{"formula": "scheelite-type RbTcO4", "case": "(001) slab, 13.1-Å-thick slab", "xc": "PBEsol", "calculated band gap [eV]": 3.56}
{"formula": "In2GaSe2S", "sg": "Cm", "xc": "PBE+D3(BJ)", "mean electron effective mass [electron masses]": 0.11}
{"formula": "BP", "case": "(10-10) thin film, about 8 Å thick, with indium in place of the outermost boron", "xc": "PBE", "density of states within about 0.2 eV of the Fermi level [states/eV per atom]": 0.371}
{"formula": "NbWS2Se2", "sg": "P-6m2", "xc": "SCAN", "remark": "doubtful", "density of states within about 0.4 eV of the Fermi level [states/eV per atom]": 0.398}
{"formula": "SrAl2Si2", "sg": "P-3m1", "case": "(10-11) slab, 9.8-Å-thick slab", "xc": "PBE+D3", "remark": "doubtful: it includes the strain energy of another functional's geometry", "surface energy [J/m²]": 1.11}
{"formula": "Ge3Si3N8", "sg": "R3", "case": "neutral N vacancy (next to 2 Ge and 1 Si), 28-atom cell", "xc": "LDA", "mean outward shift of the defect site's first shell of neighbours [Å]": -0.108, "largest shift of a host atom [Å]": 0.297}
{"formula": "ScInNb2O8", "sg": "P2", "case": "neutral In_i center, simulation box of 24 atoms", "xc": "PBEsol", "largest shift of a host atom [Å]": 2.379}
{"formula": "NbW3Se7S", "sg": "Pm", "xc": "r²SCAN+D3(BJ)", "mean distance from Se to its 3 nearest neighbours [Å]": 2.570, "mean distance from S to its 3 nearest neighbours [Å]": 2.506}
{"formula": "InAlPSb", "sg": "R3m", "case": "neutral V_P center, simulation box of 28 atoms", "xc": "HSE06", "remark": "doubtful", "net spin moment of the cell [μB]": 1}
{"formula": "wurtzite InN", "xc": "PBE", "volume [Å³ per atom]": 16.1, "observed": "volume 15.39 Å³/atom (diffraction)"}
{"formula": "YInGa2Al2N6", "sg": "P1", "xc": "PBEsol", "hole mass (harmonic mean over directions) [m_e]": 1.299, "shear modulus (Hill average) [GPa]": 76.87, "Young's modulus (Hill average) [GPa]": 200.3, "highest zone-centre vibration of the computed cell [cm⁻¹]": 723.7, "energy of mixing from YGaAlN3 and InGaAlN3 in the P21 structure [meV/atom]": 3.824, "Poisson's ratio (Hill average)": 0.303}
{"formula": "W4Ag", "sg": "I4/mmm", "case": "(110) slab, 4.6-Å-thick slab", "xc": "PBEsol", "mean distance to the nearest neighbour [Å]": 2.520, "distance between the film's outermost nuclei [Å]": 3.113, "shortest distance between two atoms [Å]": 2.431}